Computed values

Q: What does DFT-HSE06 give for HPC-bismuth oxide?
A: The high-frequency dielectric constant is 6.68, the refractive index is 2.59, the Δn is 0.016, the normal-incidence reflectance below the band gap is 0.196 and the electronic polarizability is 11.9 Å³ per formula unit.
Experiment gives Bi2O3 (P21/c) a refractive index of 2.48 (at 580 nm).

Q: What does DFT-HSE06 give for Ge₃N₄ (germanium nitride) (space group No. 220)?
A: The high-frequency dielectric constant is 5.02, the refractive index is 2.24, the Δn is 0.000, the normal-incidence reflectance below the band gap is 0.147 and the electronic polarizability is 10.8 Å³ per formula unit.
When Ge3N4 (Fd-3m) is measured, the refractive index is 2.4 (Brillouin scattering combined with laser ultrasonics).